- Mo4ZrSTe9 [Cm]: HSE06 hybrid DFT computed band-gap energy 0.00 eV
- Zn₃STe₂ [#156]: M06-SX computed band-gap energy 1.31 eV
- Gd₂CN₂O₂ [#164]: TASK computed band-gap energy 5.23 eV
- TaS₂ [#166], at a pressure of 6 GPa: r2SCAN+D3(BJ) computed band-gap energy 0.00 eV
- NaVO₂ [#13]: GAM computed band-gap energy 0.00 eV
- L10 AuCu, [110] axis strained uniaxially by -0.8%: TPSS computed band-gap energy 0.00 eV
- SnSc₆Te₁₀ [#166], (0001) biaxial strain, ε = +3%: DFT-LDA computed band-gap energy 0.28 eV
- GaCl₃ [#14], at a pressure of 8 GPa: TM computed band-gap energy 3.36 eV
- C₈H₂₆Al₂N₄ [#2]: r2SCANh computed band-gap energy 4.83 eV
- BAl₆P₂As₅ [#44], (001) biaxial strain, ε = +1%: r2SCAN meta-GGA computed band-gap energy 0.95 eV
- Mg₂Pb₃S₃Se₂ [#44]: HSE06 hybrid DFT computed band-gap energy 1.05 eV
- TiAl₂ [#181]: HSE06 hybrid DFT computed band-gap energy 0.00 eV
- ordered Cd₀.₂Hg₀.₂Zn₀.₆Se [#44], (001) biaxial strain, ε = +3%: AM05 computed band-gap energy 0.41 eV
- Sn₆Si₃C [#160]: DFT-LDA computed band-gap energy 0.00 eV
- CoPd₂ [#139]: HSE06 hybrid DFT computed band-gap energy 0.00 eV
- ordered Hf₀.₅Ti₀.₅NiSi [#160], (0001) biaxial strain, ε = -1%: DD-r2SCANH computed band-gap energy 0.99 eV
- Al₃GaBP₅ [#8], [001] axis strained uniaxially by -1%: r2SCAN+rVV10 computed band-gap energy 1.21 eV
- PtAg [#59]: DFT-LDA computed band-gap energy 0.00 eV
- NbFeIrNi [#47], (001) biaxial strain, ε = -4.5%: GGA-PBEsol computed band-gap energy 0.00 eV
- wurtzite CdO: HSE06 hybrid DFT computed band-gap energy 0.88 eV [observed: CdO (Fm-3m): optical gap = 2.3 eV]
- HfGeS4 [I41/a]: evGW0@r2SCAN computed band-gap energy 1.15 eV
- normal spinel MgAl₂O₄, [111] axis strained uniaxially by +1.5%: DSH computed band-gap energy 8.86 eV
- wurtzite InP [P63mc], +2.25% shear strain between [0001] and [1-100]: HSE06 hybrid DFT computed band-gap energy 1.44 eV [observed: InP (P63mc): band gap = 1.42 eV (nanostructure, 300 K, photoluminescence)]
- Ta₆PdPt [#200], +1.6% strain along [111], no Poisson relaxation: r2SCAN meta-GGA computed band-gap energy 0.00 eV